Computed values

With RPBE, we obtain for a (10-10)-oriented surface of HfMn9Zr2 (space group P3m1) a DFT-RPBE adsorption energy Ead of molecularly adsorbed N2 of -1.72 eV.

With r²SCAN, we obtain for a (110)-oriented surface of Cu3O6Ti (space group C2/m) an OH adsorption energy (r2SCAN) of 1.05 eV.

With HSE06+D3, we obtain for BiInO4 (space group P21/c) an average volume per atom of 13 Å3/atom.

With r²SCAN, we obtain for Li2BaSiS4 (space group I-42m) a rigidity modulus of 24 GPa and an E of 61 GPa.

Calculations on inverse spinel NiFe2O4 (space group Imma) with r²SCAN+U (on a learned potential's structures, which DFT didn't relax again where its forces were small, with any size correction from that potential's own relaxations) (remark: here with no correction for the supercell's size) yield an activation energy for oxygen migration by the vacancy mechanism along the most favourable path of 0.94 eV.

Experimentally, Sr2SnO4 (Cmce) has an optical gap of 4.6 eV (roughly, at an unstated temperature, by optical absorption). With DD-RSH-CAM, we obtain for Sr2SnO4 (space group P42/ncm) a bandgap calculated with the DD-RSH-CAM functional of 6.20 eV.

Calculations on a (001)-oriented surface of Ag13Ga5 (space group Pm) with r²SCAN yield a surface energy per unit area of 0.9 J/m².

With r²SCAN+rVV10, we obtain for RuSbZr (space group F-43m) a bulk modulus B of 152 GPa.